Calculated properties

## W3S5Te, neutral W vacancy (next to 5 S and 1 Te) in a sheet, 27-atom cell
DFT (r2SCAN) results
calculated largest gap near EF: 0.750 eV
calculated energy gap between occupied and unoccupied states: 0.164 eV

## cadmium antimonide (CdSb) (Pbca), (010)-oriented surface, 4.1 Å thick
DFT (r2SCAN) results
calculated E_gap: 1.13 eV
measured: bulk CdSb (Pbca): band gap = 0.45 eV (300 K, quoted from Ermanis and Miller)

## In2RbCsBr3F3 (R3m)
PET-MAD-S 1.6 (machine-learned potential) results
atomic volume: 28.0 Å^3/atom

## AlIn2P2Sb(010) (Imm2), 10.7 Å thick
DFT-PBE results
E_surf: 0.56 J m-2

## Pb3SiGe2C6 (P31m), neutral carbon-site vacancy (VC) (next to 1 Ge and 3 Pb), 36-atom simulation cell, with respect to the elemental phases
MACE-MPA-0 (machine-learned potential) results
formation energy: -1.81 eV

## beta-magnesium chloride, magnesium-site gallium (GaMg), 1 of 9 replaced
PBE+D3(BJ) results
lattice parameter a: 3.633 Å
c lattice constant: 5.839 Å
average nearest-neighbor distance at the 6-coordinate dopant site: 2.592 Å
lattice volume change on a per-atom basis: 1.145 %

## Sr2MgWO6 (I4/m), (100) surface, 8.3 Å film
DFT (LDA) results
remark: doubtful: it includes the strain energy of another functional's geometry
E_surf: 1.75 J m-2

## TaNb3PN3 (Pm)
DFT (r2SCAN) results
electronic density of states near the Fermi level (within about 0.4 eV): 0.124 states/eV per atom
E_mix (ref. TaNb3N4 and TaNb3P4, both Pmm2): 222.3 meV per atom

## Zn3MgSi4O12 (C2)
PBE+D3(BJ) results
remark: doubtful: it includes the strain energy of another functional's geometry
E_mix (ref. ZnSiO3 and MgSiO3, both Ibam): -3.191 meV per atom

## BaZn2P2 (I4/mmm), neutral P vacancy, 25-atom cell
DFT-PBEsol results
remark: doubtful
electronic density of states near the Fermi level (within about 0.4 eV): 0.141 states/eV per atom

## Mo3WSeTe7 (P3m1)
hybrid DFT (HSE06) results
calculated largest gap near EF: 0.924 eV
calculated energy gap between occupied and unoccupied states: 0.924 eV

## TiGeSi (Fdd2), (100) surface, 3.7 Å film
DFT (r2SCAN) results
average distance from each atom to its closest neighbor: 2.480 Å
film thickness measured between the outermost atomic centers: 2.814 Å
minimum nearest-neighbour distance: 2.451 Å

## ordered GaTe0.5Se0.5 (R3m), isolated sheet, 3-layer stack
PBEsol+D3 results
cleaving energy: 0.36 J m-2

## RbC8 (P6/mmm), (10-10) surface, 4.3 Å film
PET-OMat-S (machine-learned potential) results
E_surf: 2.01 J m-2

## Al2ScInN4 (Pm)
DFT-PBE results
calculated E_gap: 2.17 eV

## fcc silver(111), 21.5 Å thick
DFT (LDA) results
remark: doubtful: it includes the strain energy of another functional's geometry
E_surf: 1.08 J m-2
measured: Ag (Fm-3m): mean surface energy = 1.14 J/m²

## SnSb2Te4, tin-site aluminum (AlSn) in a sheet, +1% in-plane biaxial strain, 1 in 4 substituted
PBE+D3(BJ) results
remark: doubtful: the moment doesn't fit the electron count, so bands are partly filled on this k-mesh
total spin moment per cell: 0.755 μ_B
maximum local spin moment: 0.203 μ_B

## ordered Mo0.5W0.5S2 (P-6m2), molybdenum-site antimony (SbMo), 1 of 4 replaced
PBE+D3(BJ) results
lattice parameter a: 3.230 Å
c lattice constant: 11.95 Å
average nearest-neighbor distance at the 6-coordinate dopant site: 2.522 Å
lattice volume change on a per-atom basis: 3.766 %

## NaBiF6 (Fm-3m), (001) surface, 13.0 Å film
HSE06@PBE results
calculated direct gap Eg,dir: 5.256 eV

## PdNaKH4 (I-4m2)
DFT-PBEsol results
electron effective mass: 0.61 m_e

## GaAgAsBr (Cc)
WC results
remark: doubtful: it includes the strain energy of another functional's geometry
enthalpy of formation: -0.22 eV per atom

## Fe2CoNi (Pmmm), (110) surface, 8.2 Å film
DFT-PBE results
magnetic moment per atom: 1.93 Bohr magnetons per atom

## V2Al5 (P4/mbm), (100) surface, 9.0 Å film
DFT-PBEsol results
electronic density of states near the Fermi level (within about 0.2 eV): 0.948 states/eV per atom

## Mo2W, (001) slab, ~13 Å thick ({110} of the parent cubic lattice)
DFT-PBEsol results
E_vac − EF: 4.66 eV